Calculated properties

formula, space group, system, theory, remark, result, measured
ordered LiTa0.5Nb0.5S3, R3, -, TPSS, doubtful: it includes the strain energy of another functional's geometry, formation energy per atom -1.0 eV/atom, -
YScAl2N4, P2/m, -1.5% biaxial strain in the (001) plane, optB88-vdW, -, energy difference ΔE with respect to the unstrained lattice 7.781 meV per atom; direction-averaged in-plane stress σip (positive for tension) -7.919 GPa, -
KInF4, I-4m2, on the lattice of KGaF4, HSE03, -, calculated smallest valence-to-conduction band gap at the same k-point 5.916 eV, -
beta-NaS, -, +3% biaxial strain in the (0001) plane, GW (G0W0@PBEsol), -, calculated smallest valence-to-conduction band gap at the same k-point 2.950 eV, -
Ti2GeO6, C222, -1.2% uniaxial strain along [100], HSEsol, -, calculated smallest valence-to-conduction band gap at the same k-point 5.415 eV, -
ordered Cd0.5Zn0.5S, R3m, -1% biaxial strain in the (0001) plane, GGA-PBE, -, length of lattice vector a 3.964 Å; length of lattice vector c 19.96 Å; ρ_calc 4.437 g cm⁻³; average distance from each atom to its closest neighbor 2.400 Å; shortest S nearest-neighbour distance 2.343 Å; d_max from S to its first coordination shell 2.544 Å, -
HfZrO4, Pc, -, LDA, -, mean atomic volume 11 Å³/atom, -
TaNbC2, P-6m2, -, PET-MAD-S 1.6 (machine-learned potential), -, G_Hill 108.4 GPa; aggregate Young's modulus Y (VRH) 283.5 GPa; Voigt-Reuss-Hill Poisson ratio ν_VRH 0.307; polycrystalline longitudinal sound velocity 6.422 km s⁻¹; S-wave velocity of the polycrystalline material 3.388 km s⁻¹; Debye temperature ΘD from the average sound velocity 478.5 K, -
Zn4GaAl7, R3m, -, MACE-MPA-0 (machine-learned potential), -, bulk modulus B0 60 GPa, -
TbAs, Fm-3m, +1% uniaxial strain along [110], MACE-MPA-0 (machine-learned potential), -, energy difference ΔE with respect to the unstrained lattice 0.851 meV per atom; tension-positive uniaxial stress 1.087 GPa, -
ordered W0.5Mo0.5Se1.75Te0.25, Pm, +0.75% biaxial strain in the (100) plane, rev-vdW-DF2, -, d_max from Te to its first coordination shell 2.723 Å; strain perpendicular to the (100) plane -0.513 %, -
In2Ga2N3As, Pm, -, GFN1-xTB (tight binding), -, softest optical mode frequency at q = 0 (negative if unstable) 37.37 cm^-1, -
ordered PbSe0.5Te0.5, P4mm, -1% uniaxial strain along [001], HSE06@PBE, -, calculated band gap 0.6 eV, "unstrained PbSe0.5Te0.5 (alloy, Fm-3m): band gap 0.3 eV (300 K, optical gap)"
WGeSi, Cmcm, +1% biaxial strain in the (010) plane, GGA-PBEsol, -, mean atomic volume 14 Å³/atom, -
ordered Sn0.125Si0.875C, P3m1, -1% uniaxial strain along [0001], GGA-PBEsol, without LO-TO splitting, highest optical phonon frequency at Γ 949 cm^-1, -
Li3SbO4, Pmn21, -, PET-OMAD-S (machine-learned potential), -, mean atomic volume 11 Å³/atom, "Li3SbO4 (P2/c): volume 9.49 Å³/atom (293 K, diffraction)"
delta-WN, -, +1.2% uniaxial strain along [1-100], GGA-PBEsol, -, mean atomic volume 10 Å³/atom, unstrained WN (P-6m2): volume 10.23 Å³/atom (diffraction)
ordered AgTa0.5Nb0.5O3, R3, -, HSE06@PBE, -, calculated smallest valence-to-conduction band gap at the same k-point 3.740 eV, -
TaRhRu2, P4/mmm, -, r²SCAN, doubtful: it includes the strain energy of another functional's geometry, formation energy per atom -0.3 eV/atom, -
B2 CoGa, Pm-3m, -, r²SCAN, -, mean atomic volume 12 Å³/atom, volume 11.92 Å³/atom (diffraction)
MoReS2Se2, P-6m2, +1% biaxial strain in the (0001) plane, r2SCAN+D3(BJ), -, mean atomic volume 19 Å³/atom, -
PbHgO2, Pmma, -, vdW-DF-cx, doubtful: it relaxed to a cell whose proportions differ from the given one's by over 8%; without LO-TO splitting, highest optical phonon frequency at Γ 217 cm^-1, -
AlP, R-3m, -, RPBE+D3, -, calculated smallest valence-to-conduction band gap at the same k-point 0.803 eV, "AlP (zincblende, F-43m): smallest direct gap 3.63 eV (4 K, optical)"
LaYO3, P3m1, -, RPBE, -, calculated band gap 4.1 eV, -